Formula  Symmetry  Method  Calculated min. direct gap [eV]  lab value
Tl2Hg3Te4  C2/c  r2SCAN+rVV10, corrected for spin-orbit coupling  0.82  optical gap 0.9 eV (at an unstated temperature)
beta-Ga2Se3  Cc  MS2  1.57  band gap 2.28 eV (optical absorption edge)